{"compound": "HfSnO4", "space_group": "P-3m1, No. 164", "system": "Cl_O (next to 3 Sn), 1/16 substitution", "method": "PBE+D3(BJ)", "lattice constant a [angstrom]": 3.268, "c [angstrom]": 9.850, "mean dopant-site bond length (CN = 3) [angstrom]": 2.684, "ΔV/V (per-atom volumes) [%]": 10.04}
{"compound": "Mn2V2O7", "space_group": "C2/m", "system": "P substituting for O (4-fold site), 1 in 21", "method": "PBEsol", "lattice constant a [angstrom]": 6.325, "lattice constant b [angstrom]": 8.597, "c [angstrom]": 5.075, "mean dopant–nearest-neighbour distance [angstrom]": 2.275, "ΔV/V (per-atom volumes) [%]": 1.957}
{"compound": "Fe2PtNiB2", "space_group": "Fmm2", "method": "PBE", "lattice constant a [angstrom]": 4.385, "lattice constant b [angstrom]": 7.248, "c [angstrom]": 7.511, "density ρ [g cm⁻³]": 10.77, "average nearest-neighbor distance [angstrom]": 2.198, "mean bond length at the Ni site for 4-fold coordination [angstrom]": 2.188}
{"compound": "ordered Ba0.5Sr0.5TiO3", "space_group": "P4/mmm, No. 123", "method": "PBEsol", "lattice constant a [angstrom]": 3.942, "c [angstrom]": 7.878, "density ρ [g cm⁻³]": 5.653, "average nearest-neighbor distance [angstrom]": 2.122, "mean bond length at the Sr site for 12-fold coordination [angstrom]": 2.757}
{"compound": "GaAlB4N6", "space_group": "Cm", "method": "r²SCAN", "lattice constant a [angstrom]": 10.22, "lattice constant b [angstrom]": 2.741, "c [angstrom]": 6.692}
{"compound": "monoclinic HfO2", "space_group": "P21/c", "system": "N substituting for O (4-fold site), 6.25% N", "method": "PBEsol", "lattice constant a [angstrom]": 5.045, "lattice constant b [angstrom]": 5.194, "c [angstrom]": 5.279, "mean dopant-site bond length (CN = 4) [angstrom]": 2.194, "ΔV/V (per-atom volumes) [%]": 0.614}
{"compound": "LaCu2Ge2", "space_group": "I4/mmm, No. 139", "system": "Al_Ge, 1/10 substitution", "method": "PBE", "lattice constant a [angstrom]": 4.250, "c [angstrom]": 10.20, "mean dopant-site bond length (CN = 5) [angstrom]": 2.476, "ΔV/V (per-atom volumes) [%]": 0.367}
{"compound": "grattarolaite (Fe3PO7)", "method": "PBEsol", "remark": "not the ground state", "lattice constant a [angstrom]": 8.050, "c [angstrom]": 6.919, "expt.": "a = 8.004, c = 6.86 Å (powder, 295 K, synchrotron X-ray diffraction)"}
{"compound": "ZnSiN2 (zinc silicon nitride)", "space_group": "R3m, No. 160", "method": "PBEsol", "lattice constant a [angstrom]": 3.058, "c [angstrom]": 15.49, "density ρ [g cm⁻³]": 4.822, "average nearest-neighbor distance [angstrom]": 1.779, "minimum atomic pair distance r_min [angstrom]": 1.654}
{"compound": "δ′-niobium mononitride", "method": "PBE", "lattice constant a [angstrom]": 2.982, "c [angstrom]": 5.566, "expt.": "a = 2.967, c = 5.538 Å (B8_1)"}
{"compound": "ordered W0.5Mo0.5S1.5Te0.5", "space_group": "P3m1, No. 156", "method": "PBE+D3(BJ)", "lattice constant a [angstrom]": 3.230, "c [angstrom]": 25.06}
{"compound": "M-type lutetium tantalate", "method": "PBE", "lattice constant a [angstrom]": 6.939, "lattice constant b [angstrom]": 10.88, "c [angstrom]": 5.050, "density ρ [g cm⁻³]": 9.700, "average nearest-neighbor distance [angstrom]": 1.968, "conventional unit-cell parameter β [degrees]": 131.1, "expt.": "LuTaO4 (phase not stated): density 9.75 g/cm³"}
{"compound": "Al2TaNbO8", "space_group": "Cm", "system": "Zn substituting for Al (site 1 of 2), 1 in 6", "method": "PBEsol", "lattice constant a [angstrom]": 12.30, "lattice constant b [angstrom]": 3.781, "c [angstrom]": 6.483, "mean dopant-site bond length (CN = 6) [angstrom]": 2.032, "ΔV/V (per-atom volumes) [%]": 1.536}
{"compound": "cubic calcium fluoride", "system": "Si_Ca, 1/8 substitution", "method": "LDA", "lattice constant a [angstrom]": 5.354, "mean dopant-site bond length (CN = 8) [angstrom]": 2.355, "ΔV/V (per-atom volumes) [%]": 1.243}
{"compound": "ordered InP0.5Sb0.5", "space_group": "R3m, No. 160", "system": "Sn_Sb, 1/7 substitution", "method": "PBEsol", "lattice constant a [angstrom]": 4.352, "c [angstrom]": 21.79, "mean dopant-site bond length (CN = 4) [angstrom]": 2.737, "ΔV/V (per-atom volumes) [%]": -0.225}
{"compound": "BaHgPb", "space_group": "C2/m, No. 12", "method": "PBEsol", "lattice constant a [angstrom]": 12.00, "lattice constant b [angstrom]": 5.248, "c [angstrom]": 8.421, "density ρ [g cm⁻³]": 9.447, "average nearest-neighbor distance [angstrom]": 3.165, "conventional unit-cell parameter β [degrees]": 133.7}